First-principles data

We ran diffusion Monte Carlo on cohesion (with LDA's fixed nodes, against r²SCAN+rVV10) on Te2Br (C2/m, #12) and found that its correction by diffusion Monte Carlo to the cohesive energy is -0.18 eV per atom.
We ran r²SCAN+U on SnWO4 (I41md) and found that its computed least direct gap is 1.44 eV. Measurements on SnWO4 (β, P213) find an optical gap of 2.91 eV (powder, microcubes).
When HfGe (Fm-3m, #225) is calculated with r²SCAN+rVV10, the formation energy is -0.7 eV per atom.
We ran DFT-r2SCAN on ZrGa2 (Cmmm) and found that its volume is 18 Å³ per atom. In the lab, ZrGa2 (Cmmm) shows a volume of 17.69 Å³/atom (diffraction).
We ran r²SCAN+rVV10 on Hf2Se3S (P-3m1, #164) and found that its density is 7.05 g/cm³, its energy above competing phases is 3 meV/atom and its cohesive energy is 5.70 eV/atom.
When WPdBa2O6 (I4/mmm, #139) (no spin) is calculated with DFT-r2SCAN, the density is 7.63 g/cm³ and the cohesive energy is 5.73 eV/atom.
When ZrLi2O3 (C2/m, #12) is calculated with DFT-r2SCAN, the density is 4.11 g/cm³ and the cohesive energy is 5.82 eV/atom. Measurements on ZrLi2O3 (C2/c) find a density of 4.15 g/cm³.
When BeLi2O2 (Fdd2, #43) is calculated with DFT-r2SCAN, the density is 2.50 g/cm³, the energy above competing phases is 85 meV/atom and the cohesive energy is 4.83 eV/atom.
We ran DFT-r2SCAN on Co3Ti3BP2 (P-62m, #189) and found that its density is 6.28 g/cm³, its energy above competing phases is 56 meV/atom, its cohesive energy is 5.51 eV/atom and its states at Fermi level is 0.41 per eV per atom.
We ran DFT-PBE on EuGe (Pnma, #62) and found that its formation energy is -0.7 eV per atom.
We ran r²SCANh on HfMnO3 (R3c, #161) and found that its band gap by r2SCANh is 4.23 eV and its excess of the least direct gap over the band gap by r2SCANh is 0.02 eV.
When Yb4Sb2O (I4/mmm, #139) is calculated with DFT-r2SCAN, the formation energy is -1.8 eV per atom.